Computed values

Ni1 Zn3 [Pm$\bar{3}$m, No. 221], at the lattice parameters of NiPt$_{3}$; DFT (PBEsol); bulk modulus 72 GPa
In2SeS [P-3m1]; PBE+D3(BJ); bulk modulus 28 GPa
Al2 Ga3 N6 Sc1 [Cm, No. 8]; PET-OMat-S (machine-learned potential); bulk modulus 167 GPa
tungsten mononitride [P6$_{3}$/mmc, No. 194]; PET-OMAD-S (machine-learned potential); bulk modulus 377 GPa [experiment: WN (P-6m2): bulk modulus 342 GPa (powder, hydrostatic volume compression)]
Ag1 Mo1 O3 [Pm$\bar{3}$m, No. 221]; MACE-MPA-0 (machine-learned potential); bulk modulus 172 GPa
Sn6O [P-31m]; GFN1-xTB (tight binding); bulk modulus 186 GPa
ScInN2 [P4/mmm]; MACE-MPA-0 (machine-learned potential); bulk modulus 181 GPa
antifluorite sodium selenide; PW91; bulk modulus 24 GPa
As1 B7 N6 [I$\bar{4}$m2, No. 119]; SevenNet-l3i5 (machine-learned potential) (remark: doubtful: it relaxed to a cell whose proportions differ from the given one's by over 8%); bulk modulus 296 GPa
rock-salt ZrN [Fm-3m]; DFT (PBE); bulk modulus 254 GPa [experiment: bulk modulus 249 GPa (cubic rocksalt)]
Cd1 Mn1 S2 [Cm, No. 8]; PET-OMat-S (machine-learned potential); bulk modulus 56 GPa
MnFeNi [Fmm2]; MACE-MPA-0 (machine-learned potential); bulk modulus 112 GPa
SiGe [P63/mmc]; r2SCAN meta-GGA; bulk modulus 81 GPa
Al3 Ga1 In2 N6 [P3m1, No. 156]; PET-MAD-S 1.6 (machine-learned potential); bulk modulus 179 GPa
pyrite-type germanium dioxide; r2SCAN meta-GGA; bulk modulus 281 GPa [experiment: GeO2 (rutile type, P42/mnm): bulk modulus 250 GPa]
greenockite (cadmium sulfide); PET-OMAD-S+D3(BJ) (machine-learned potential); bulk modulus 65 GPa [experiment: bulk modulus 59 GPa]
cubic perovskite rubidium lead bromide, at the lattice parameters of CsPbBr$_{3}$; MACE-MPA-0 (machine-learned potential); bulk modulus 19 GPa
MnZnHf2O6 [R3]; PET-OMat-S (machine-learned potential); bulk modulus 145 GPa
CsOs2S6 [Fd-3m]; PET-OMat-S (machine-learned potential); bulk modulus 63 GPa
Ca5 O1 Se4 [I4/mmm, No. 139]; SevenNet-l3i5 (machine-learned potential); bulk modulus 48 GPa
Nb6 P7 Ta1 [P$\bar{6}$m2, No. 187]; PET-MAD-S 1.6 (machine-learned potential); bulk modulus 170 GPa
As1 In4 P3 [Pm, No. 6]; r2SCAN meta-GGA; bulk modulus 65 GPa
B1 gallium arsenide; DFT-LDA; bulk modulus 87 GPa [experiment: GaAs (zincblende, F-43m): bulk modulus 75.3 GPa]
nickel; DFT (PBE); bulk modulus 200 GPa [experiment: bulk modulus 187.6 GPa (0 K)]